Compound  Symmetry  Case  Method  Remark  Result  observed
hexagonal Na3Bi  P63/mmc  (0001) surface, 19.2 Å film  PBEsol  doubtful  WF 2.82 eV  -
cotunnite-type ZrO2  Pnma  (001) surface, 12.9 Å film  r2SCAN  -  ionisation energy 7.96 eV  -
Ge1 Si5  I-4m2  -  RPBE  -  computed direct band gap 0.643 eV  -
orthorhombic perovskite cadmium metastannate  -  (001) slab, film 8.2 angstroms in thickness  PBE  -  computed energy gap 0.67 eV  bulk CdSnO3 (Pnma): band gap = 3.0 eV (powder)